Calculated properties

According to r2SCAN meta-GGA, the point defect Al_Zn (site 2 of 4) in Hg2S3Se3Zn4 [P1, #1] (1 of 8 replaced) has a substitution energy of 0.56 eV. At the DFT (PBEsol) level, Al2CoPd3Pt3 [Cm, #8] shows an electronic density of states near the Fermi level (within about 0.4 eV) of 0.770 states/eV per atom, a DOS spin polarization near E_F of -43.38 %, a maximum spin magnetic moment on a single atom of 1.620 μB and an E_mix (ref. Pd6CoAl2 and Pt6CoAl2, both Fmmm) of -9.112 meV/atom. According to PET-OMAD-S (machine-learned potential), the Pb4S4SnTe (11-20) surface [R3m, #160] (8.5-Å-thick slab) (remark: doubtful: the cells may differ in a second way, such as a distortion that only some of them made, so their differences needn't come from the stated change) has an E_surf of 0.31 J m⁻². At the HSE06 hybrid DFT level, the Ag3Mg3Zn2 (100) surface [Immm, #71] (8.3-Å-thick slab) shows a theoretical energy gap of 0.00 eV. According to r2SCAN meta-GGA, potassium nitride [P6_3/mcm, #193] has a cell length a of 7.737 Å and a c-axis lattice parameter of 7.211 Å. As measured, K3N (P63/mcm) has a = 7.798, c = 7.592 Å (diffraction). According to rVV10, an ultrathin sheet of CdS3Sn2 [Imm2, #44] (number of layers: 2) has a theoretical energy gap of 0.51 eV. According to r2SCAN meta-GGA, a (11-20)-cut slab of FeO2Pt (~8 Å thick, indexed on the ordered crystal's axes, outermost Fe replaced by Cr) has an electronic density of states near the Fermi level (within about 0.2 eV) of 0.277 states/eV per atom, a DOS spin polarization near E_F of 27.52 % and a maximum spin magnetic moment on a single atom of 3.949 μB. According to HISS, Cu5SbAs2Se8 [P1] (far pair) (remark: doubtful: it includes the strain energy of another functional's geometry) has an energy of the pair relative to the two isolated defects of -1.441 eV. At the TM level, the (100) surface of Cd4HgS3Se2 [Imm2] (8.4 Å film) shows an E_vac − E_VBM of 5.81 eV. According to TM, the Al2CuNiRu (110) surface [I4mm, #107] (8.4-Å-thick slab) has an E_vac − E_F of 4.85 eV. According to DFT (PBEsol), the point defect V_Se (q = 0) in Ge4SSeTe2 [R3m, #160] (32 atoms/cell) has a mean radial displacement of the defect's first coordination shell (positive outward) of -0.637 Å and a maximum displacement of a host atom from its unrelaxed position of 3.139 Å. At the HSE06 hybrid DFT level, the MoPd2 (0001) surface [R-3m, #166] (6.7-Å-thick slab) (remark: doubtful: it includes the strain energy of another functional's geometry) shows an E_surf of 0.99 J m⁻². According to GFN1-xTB (tight binding), the point defect B_C in CGe2Si3 [C222_1, #20] (1 of 4 replaced) has a theoretical maximum bandgap in the neighbourhood of the Fermi energy of 0.384 eV and a theoretical occupied-unoccupied gap of 0.000 eV. At the HSE06 hybrid DFT level, the La6PS5 (010) surface [C2/m, #12] (6.2-Å-thick slab) shows a theoretical energy gap of 0.00 eV. At the r²SCAN-L level, the point defect In_Sb in Pt5SbSn [P4/mmm, #123] (1 of 4 replaced) (remark: doubtful: the average over energy may be far from the value at the Fermi level itself, and can even change the other way) shows an electronic density of states near the Fermi level (within about 0.4 eV) of 0.312 states/eV per atom. At the r²SCAN+SOC level, a neutral In vacancy (site 4 of 8) in In8N5As3 [P3m1] (48-atom cell) shows an electronic density of states near the Fermi level (within about 0.4 eV) of 0.127 states/eV per atom.